First-principles data

Li₂O₄W-IV (C2/c) by r²SCAN -> bulk modulus B 79 GPa
lutetium nickel oxide (Lu₄Ni₃O₉) (C2/m) by r²SCAN -> net magnetic moment μ 0.00 μB per atom
La₂AgAl intermetallic (Fm3̄m) by PBE -> volumetric mass density 6.05 g/cc, ΔE vs. competing phases 50 meV atom⁻¹, E_coh per atom 3.89 eV/atom, DOS(EF) 1.25 per eV per atom
Pb2OF2 (Pnma) by r2SCAN+rVV10 -> V/N 17.9 Å^3/atom; vs expt.: Pb2OF2 (P42/nmc): volume 19.02 Å³/atom (diffraction)
cesium palladium arsenide (Cs₂PdAs₂) (Cmcm) by r2SCAN+rVV10 -> Debye average elastic wave velocity (vm) 1.56 km/s, maximum sound velocity over all directions 2.96 km/s, speed of the slowest acoustic mode in its slowest direction 1.09 km/s, Zac (polycrystalline) 13.8 MRayl, Cahill–Watson–Pohl κL,min at T = 300 K 0.29 W/(m K)
PbNiF8 (P-1), no spin by PBE -> calculated energy gap 1.25 eV
AsCs₃Li₃Sb (R3m) by r²SCAN -> enthalpy of formation -0.63 eV/atom
barium oxide (BaO₂) (P6₃/mmc) by HSE06 -> calculated energy gap 4.41 eV
Be₂N₃P (Imm2) by r²SCAN -> calculated lowest direct bandgap 3.28 eV
Fe₂O₅P (I4₁md) by HSE06 -> V/N 11.2 Å^3/atom; vs expt.: Fe2O5P (I41/amd): volume 11.08 Å³/atom (293 K, diffraction)
potassium lutetium oxide (KLuO₂) (R3̄m) by HSE06 -> enthalpy of formation -2.82 eV/atom
praseodymium cobalt ruthenium oxide (Pr₂CoRuO₆) (P2₁/c) by r2SCAN+U (remark: 4f moments left out) -> highest magnetic moment on any atom 2.57 Bohr magnetons, magnetization 0.00 T, ferromagnetic stabilization energy relative to the lowest competing magnetic order -16 meV per magnetic atom
Zr₂CoAl₃ intermetallic (P6₃/mmc) by r²SCAN -> enthalpy of formation -0.56 eV/atom
strontium hafnium nitride (SrHfN₂) (I4₁/amd) by HSE06 -> enthalpy of formation -1.18 eV/atom
Lu₂Pd₄ZnSn intermetallic (I4₁/amd) by PBE -> bulk modulus B 112 GPa
Si3H2(NH2)NCl6 (P1) by r2SCAN+D4 -> net magnetic moment μ 0.00 μB per atom